Simulation summary

Ag2HfO3 [P6_322] was studied in HSE06, where its calculated least direct gap equals 2.78 eV and its calculated band gap with spin-orbit coupling equals 2.73 eV.

Within HSE06, lammerite (copper(II) arsenate) is found to have a calculated least direct gap of 3.90 eV.

Within HSE06, Al4SnO8 [C2/m] is found to have a calculated least direct gap of 5.05 eV.

Cs4PtSn9 [P6_3mc] was studied in r²SCAN+rVV10, where its calculated least direct gap equals 1.61 eV.

Within HSE06, K2CuP [Cmcm] is found to have a calculated least direct gap of 1.99 eV.

Within r2SCAN, Ca3MgSnTe5 [R-3m] is found to have a calculated least direct gap of 1.41 eV.

MoGa3Al [R-3m] was studied in HSE06, where its calculated least direct gap equals 0.22 eV.

Within HSE06, LaLuS3 [Pnma] is found to have a calculated least direct gap of 3.41 eV and a calculated band gap with spin-orbit coupling of 3.31 eV.

Within r2SCAN, BaFeO4 [Pnma] is found to have a calculated least direct gap of 1.73 eV.

Within HSE06, Cu3Al3Si5P8Se4 [I-4] is found to have a calculated least direct gap of 1.79 eV, a density of 3.56 g/cm³ and an energy above competing phases of 24 meV/atom.

When SiO2 (P42/mnm) is measured, the optical gap is 8.75 eV (single crystal, 290 K, optical absorption threshold). silica [Cmc2_1] was studied in HSE06, where its calculated least direct gap equals 7.64 eV.

BaCaTi2O6 [Pmc21] was studied in HSE06, where its calculated least direct gap equals 3.86 eV.

Within HSE06, Li2LaAlO4 [P3_121] is found to have a calculated least direct gap of 5.57 eV and a density of 4.46 g/cm³.

When AgAsS2 (phase not stated) is measured, the smallest direct gap is 2.14 eV (293 K, photoconductivity spectral maximum). trechmannite AgAsS2 was studied in HSE06, where its calculated least direct gap equals 2.48 eV.

HfZrOs2Ir2Al2 [P-4m2] was studied in HSE06, where its calculated least direct gap equals 1.03 eV and its calculated band gap with spin-orbit coupling equals 0.79 eV.

ScGaO3 [Pnma] was studied in HSE06, where its calculated least direct gap equals 6.22 eV.

Within HSE06, TlV3O8 [P21/m] is found to have a calculated least direct gap of 2.62 eV.

Within HSE06, Ba8Ga4HfTiTe2O24 [R-3m] is found to have a calculated least direct gap of 3.53 eV.

CaBi2O6 [P-31m] was studied in r2SCAN, where its calculated least direct gap equals 1.85 eV and its calculated band gap with spin-orbit coupling equals 1.65 eV.

calcium nitride fluoride [Pmmn] was studied in HSE06, where its calculated least direct gap equals 3.11 eV, its density equals 3.01 g/cm³ and its energy above competing phases equals 13 meV/atom.

BaBeTe2 [I-42d] was studied in HSE06, where its calculated least direct gap equals 1.56 eV and its calculated band gap with spin-orbit coupling equals 1.48 eV.

Within r²SCANh, La2Te2S [Cmc2_1] is found to have a calculated least direct gap of 2.07 eV, a density of 5.57 g/cm³ and an energy above competing phases of 35 meV/atom.

Within r²SCANh, Ba3NF3 [P2_1/m] is found to have a calculated least direct gap of 2.54 eV, a calculated band gap with spin-orbit coupling of 2.17 eV, a density of 5.05 g/cm³ and an energy above competing phases of 41 meV/atom.

Experiment gives Ag3AsO4 (P-43n) a band gap of 1.6 eV (powder) and a band gap of 1.55 eV (powder, diffuse reflectance). silver arsenate [P-43n] was studied in HSE06, where its calculated least direct gap equals 1.39 eV and its calculated band gap with spin-orbit coupling equals 1.23 eV.